tungsten iron boride WFeB [Pnma] by PBE => lattice constant a 5.847 Å, lattice constant b 3.156 Å, lattice constant c 6.800 Å; vs experimental value: a = 5.824, b = 3.164, c = 6.816 Å (300 K, synchrotron powder X-ray diffraction, on the paper's own axes)
potassium lanthanum ruthenium oxide KLaRu₂O₆ [P4/mmm] by PBE => lattice constant a 4.005 Å, lattice constant c 7.733 Å, density 6.375 g/cm³, mean distance to the nearest neighbour 2.118 Å